Q: What does TPSS give for Al6P3SbAs2 (Pm) (remark: doubtful: it includes the strain energy of another functional's geometry)?
A: The formation energy is -0.47 eV per atom.

Q: What does HSEsol give for ordered CdSe0.5Te0.5 (11-20) (P3m1, #156) (d_slab = 4.5 Å)?
A: The calculated band gap is 2.94 eV.

Task: estimate the GGA-PBE result for the (0001) surface of alpha-quartz GeO2 (P3221) (9.6 Å film).
Answer: surface energy 0.49 J/m²

Task: estimate the GGA-PBE result for Nb2CN (Pmm2).
Answer: density of states within about 0.4 eV of the Fermi level 0.528 states/eV per atom

Q: What does HSE06@PBE give for ordered Mg0.5Zn0.5O (P3m1, #156)?
A: The calculated smallest direct gap is 3.585 eV.
Experiment gives Mg0.5Zn0.5O (alloy, P63mc) a band gap of 4.5 eV (film).

Q: What does GGA-PBEsol give for InGa5P6 (Cm, #8)?
A: The lattice constant a is 6.748 Å, the lattice constant b is 11.69 Å, the lattice constant c is 6.748 Å, the density is 4.295 g/cm³, the mean distance to the nearest neighbour is 2.365 Å and the β of the conventional cell is 109.5 °.

Task: estimate the GGA-PBE result for monoclinic aluminium niobate (001) (d_slab = 18.7 Å).
Answer: electron affinity 3.63 eV

Task: estimate the RPBE result for CeZr3O8 (Pm-3m, #221).
Answer: hole mass (harmonic mean over directions) 1.603 m_e

Task: estimate the LDA result for a neutral Si-on-Ge antisite defect (site 1 of 2) in ordered Ge0.5Si0.5C (P3m1, #156) ((0001) biaxial strain ε = -1%, 32-atom cell, relative to the pure elements) (remark: doubtful: it includes the strain energy of another functional's geometry).
Answer: formation energy -1.36 eV

Task: estimate the SevenNet-l3i5 (machine-learned potential) result for HfNb2TiC4 (C2/m).
Answer: formation energy -0.76 eV per atom

Q: What does GGA-PBEsol give for a Mn-on-Si substitution (site 4 of 6) in Si6Ge5Sn (P3m1, #156) (1/18 substitution)?
A: The substitution energy is 1.64 eV.

Task: estimate the GGA-PBE result for NiAl3 (nickel trialuminide) (R-3m, #166).
Answer: lattice constant a 2.863 Å and lattice constant c 24.64 Å